BiMnSe₃ (P2₁/m, monoclinic) by DFT-LDA (remark: doubtful: it includes the strain energy of another functional's geometry) -> formation energy -0.3 eV/atom
AgCr₄AlS₈ (F4̄3m, cubic), neutral Ag self-interstitial, 28-atom cell, μ_i = μ_i(pure element) by DFT-LDA (remark: not the ground state; doubtful: it includes the strain energy of another functional's geometry) -> formation energy 1.9 eV
NiPtO₃ (R3̄, rhombohedral) by DFT (PBEsol) (remark: not the ground state) -> bulk modulus 210 GPa
MgHg₂Zn₂Te₅ (I4̄m2, tetragonal), (100) facet, 6.7 Å thick by r2SCAN meta-GGA -> electron affinity 4.0 eV
Ag₃AuO₆ (P1, triclinic) by r2SCAN meta-GGA -> volume 13 Å³/atom
In3GaTe4 (R-3m), (11-20) surface, 8.6 Å film by r2SCAN meta-GGA -> work function 4.6 eV
strontium zincate (Pnma, orthorhombic), (100) facet, 11.6 Å thick by PET-MAD-S 1.6 (machine-learned potential) (remark: doubtful: the cells may differ in a second way, such as a distortion that only some of them made, so their differences needn't come from the stated change) -> surface energy 1.3 J/m2
TiCu₂Al (P2/m, monoclinic), neutral Ti-on-Al antisite defect, 36-atom cell, μ_i = μ_i(pure element) by HSE06 hybrid DFT (remark: doubtful: it includes the strain energy of another functional's geometry) -> formation energy 0.5 eV
rock-salt scandium monoarsenide, (001) facet, 13.5 Å thick by r2SCAN+SOC -> calculated band gap 0.0 eV [experiment: bulk ScAs (Fm-3m): band gap = 0 eV (metallic, no gap)]
Hf₂TiN (Immm, orthorhombic), (010) facet, 8.1 Å thick by r2SCAN meta-GGA -> mean distance to the nearest neighbour 2.140 Å, distance between the film's outermost nuclei 6.550 Å, shortest distance between two atoms 1.984 Å
YPdGa (Pnma), (001) surface, 11.3 Å film by r2SCAN meta-GGA -> work function 3.1 eV
Ta2Ge (I4/mcm), neutral N interstitial, 24-atom cell by r2SCAN meta-GGA -> largest shift of a host atom 0.088 Å
BaCaCdSb₂ (Cmc2₁, orthorhombic) by DFT (PBEsol) -> shear modulus (Hill average) 23.87 GPa, Young's modulus (Hill average) 59.24 GPa, Poisson's ratio (Hill average) 0.241, longitudinal speed of sound in a polycrystal 3.552 km/s, transverse speed of sound in a polycrystal 2.075 km/s
Cs₂AuAs (Cmcm, orthorhombic) by PET-OMat-S+D3(BJ) (machine-learned potential) -> shear modulus (Hill average) 7.24 GPa, Young's modulus (Hill average) 18.75 GPa, Poisson's ratio (Hill average) 0.295, longitudinal speed of sound in a polycrystal 2.000 km/s, transverse speed of sound in a polycrystal 1.079 km/s, elastic Debye temperature 108.7 K
InGa3Al2P6 (C2) by HSE06 hybrid DFT -> volume 21 Å³/atom
Rb₂CuCl₂Br₂ (Cmce, orthorhombic), (110) facet, 9.8 Å thick by DFT (PBEsol) -> electron affinity 5.4 eV